When Li₂TaNbO₆ (space group R3, #146) is calculated with DFT-PBEsol, the mean electronic relative permittivity is 5.379, the long-wavelength refractive index (mean over directions) is 2.319 and the birefringence (extraordinary less ordinary index) is 0.004.
We ran PET-OMat-S (machine-learned potential) on NaAu₂CdGe₂ (space group Imm2, #44) and found that its bulk modulus is 46 GPa.
When a sheet of TaS2 (space group R-3m) (1 layer) is calculated with r2SCAN+rVV10, the density of states within about 0.2 eV of the Fermi level is 0.469 states/eV per atom.
We ran DFT-PBEsol on a vanadium-for-Ti substitution in STO (space group R3m, #160) (doped with 25% vanadium) and found that its lattice constant a is 5.479 Å, its lattice constant c is 6.710 Å, its mean distance from the doped site to its 6 nearest neighbours is 1.905 Å and its change in volume per atom is -1.653 %.
When the (112̄0) facet of Ga₅As₄Sb (space group R3m, #160) (d_slab = 8.3 Å) is calculated with DFT-PBE, the electron affinity is 3.91 eV.
We ran r2SCAN+D3(BJ) on a 2D sheet of Sn₂GeSSe₅ (space group Cm, #8) (2L) (remark: doubtful) and found that its electron affinity is 5.56 eV.
Experimentally, bulk LaCl3 (P63/m) has a band gap of 7.0 eV. We ran HSE06@PBE on the (0001) facet of hexagonal lanthanum(III) chloride (space group P6₃/m, #176) (d_slab = 4.4 Å) and found that its calculated band gap is 7.22 eV.
When Al₂In₄P₂As₃Sb (space group P1, #1) is calculated with PBEsol+D3, the volume is 26.2 Å³/atom.
We ran DFT-PBEsol on the (010) facet of PdSeS (space group P2₁/c, #14) (d_slab = 5.8 Å) and found that its electron affinity is 4.68 eV.
When the (010) surface of TaNbAsP (space group Imm2) (6.8 Å film) is calculated with DFT-PBEsol, the work function is 4.77 eV.
Experiment gives Sb2Te3 (R-3m) a formation enthalpy of -58.9 kJ/mol (at 298 K, by electromotive force measurements). When Sb2Te3 (space group R-3m) is calculated with DFT-r2SCAN (remark: doubtful: it includes the strain energy of another functional's geometry), the energy of formation is -0.11 eV/atom.
When neutral Coᵢ in CaCoAuAl₉ (space group P6̄m2, #187) (cell size N_atoms = 24) is calculated with rSCAN, the density of states within about 0.4 eV of the Fermi level is 0.298 states/eV per atom.